CoS (P42/mnm); r²SCAN; site magnetic moment (max.) 2.12 μB; saturation magnetic polarisation Js 0.00 T; ferromagnetic stabilization energy relative to the lowest competing magnetic order -202.5 meV per magnetic atom
orthorhombic B2 Gd3 N4 (Immm); r²SCAN; volume 12.4 Å3/atom
Hf3Zr3Al4 (Cmmm); r²SCAN; E_f -0.42 eV per atom
trigonal calcium copper sulfide CaCu2S2 (P-3m1); r2SCANh; calculated bandgap energy 2.34 eV
tetragonal rubidium silver copper fluoride Rb2AgCuF6 (P4/mbm); r²SCAN; theoretical density 4.89 g/cc; energy relative to competing phases 22 meV per atom; cohesive energy 3.59 eV per atom; density of states at the Fermi energy 0.24 per eV per atom
orthorhombic zirconium chromium boride ZrCrB4 (Cmmm), spin-restricted; GGA-PBE; theoretical density 5.72 g/cc; cohesive energy 6.60 eV per atom; density of states at the Fermi energy 0.49 per eV per atom
orthorhombic intermetallic Cr2Fe3NiPt2 (Fmmm); r²SCAN; E_f -0.19 eV per atom
tetragonal manganese vanadium fluoride Mn2VF6 (P42/mnm); GGA-PBE; theoretical density 3.83 g/cc; energy relative to competing phases 73 meV per atom; cohesive energy 4.61 eV per atom
orthorhombic VO (vanadium monoxide) (Cmcm); r2SCAN+U+rVV10; magnetic moment 0.00 μB per atom
orthorhombic actinium magnesium indium selenide AcMg2InSe5 (Cmc21); r2SCAN+rVV10; modulus of elasticity in shear 29.7 GPa; modulus of elasticity 76.2 GPa
monoclinic TcO(SO4)·H2O (Cc); r²SCAN; magnetic moment 0.00 μB per atom
GdCuGe (P63/mmc); r²SCAN (remark: the magnetic order is undecided); magnetic moment 0.00 μB per atom
Rb2MnO3 (C2/c), double counting: following, kelvin: 600; PBEsol+DMFT at 600 K with no U on the anions, paramagnetic; DMFT gap in the paramagnetic phase 1.3 eV; max. long-lived local moment mz (DMFT, PM phase) 2.8 μB; largest DMFT instantaneous on-site magnetic moment (z component) 3.08 μB
orthorhombic rubidium cobalt fluoride RbCoF4 (Cmcm), transition: Néel; r2SCAN+U fit to orders, Monte Carlo; Néel point from a spin-model fit to magnetic orders 193 K
rhombohedral lithium yttrium cadmium telluride Li2Y2CdTe5 (R3m); HSE; magnetic moment 0.00 μB per atom
orthorhombic ordered Sr0.5Ca0.5Zn (Pmmn); r²SCAN; theoretical density 3.72 g/cc; energy relative to competing phases 26 meV per atom; cohesive energy 1.92 eV per atom; density of states at the Fermi energy 0.84 per eV per atom
VW3C3 (P3m1); r²SCAN; calculated bandgap energy 0.00 eV
monoclinic Mn2 N1 O1 (Cm); r2SCAN+rVV10; E_f -1.17 eV per atom
CdIr2Se4 (Fd-3m), no spin; r²SCAN; modulus of elasticity in shear 37 GPa; modulus of elasticity 99 GPa
orthorhombic SrB2O4 (strontium metaborate) (Aea2); r2SCAN+rVV10; K0 78 GPa
rhombohedral lithium nickel silicide Li3Ni2Si2 (R-3m); r²SCAN; magnetic moment 0.00 μB per atom
cubic intermetallic LuNi4Cd (F-43m); GGA-PBE; volume 14.2 Å3/atom
hexagonal magnesium cobalt boride MgCo3B2 (P6/mmm); r²SCAN; volume 9.9 Å3/atom
Cs4NiO2Br3 (P21/m), double counting: following, kelvin: 600; PBEsol+DMFT at 600 K, paramagnetic; DMFT gap in the paramagnetic phase 1.7 eV; max. long-lived local moment mz (DMFT, PM phase) 1.1 μB; largest DMFT instantaneous on-site magnetic moment (z component) 1.35 μB
rhombohedral TlBiSe2 (thallium bismuth selenide) (R-3m); r2SCAN+rVV10; modulus of elasticity in shear 23 GPa; modulus of elasticity 58 GPa
trigonal ordered Cs0.5Na0.5AgTe (P-3m1); r2SCAN+rVV10; E_f -0.70 eV per atom
cubic Cs2HfCl6 (cesium hafnium chloride) (Fm-3m); r2SCAN+rVV10; εp of occupied Cs states -5.67 eV; energy gap from the top of the Cs p band up to the bottom of the Cl p band 2.72 eV
tetragonal ordered Ni3Ga0.5Al0.5 (P4/mmm); r²SCAN; volume 11.0 Å3/atom
Sr3Rh8B6 (Fmmm); r²SCAN; E_f -0.63 eV per atom
monoclinic MnFe2O4 (manganese ferrite) (Cm); r2SCAN+U; volume 11.0 Å3/atom; vs expt.: MnFe2O4 (Fd-3m): volume 10.96 Å³/atom (diffraction)
rhombohedral Cr5 Mg1 S7 Se1 (R3m); r²SCAN; E_f -1.08 eV per atom
monoclinic Li2MgGeO4 (lithium magnesium germanate) (P2/m); r2SCAN+rVV10; E_f -2.35 eV per atom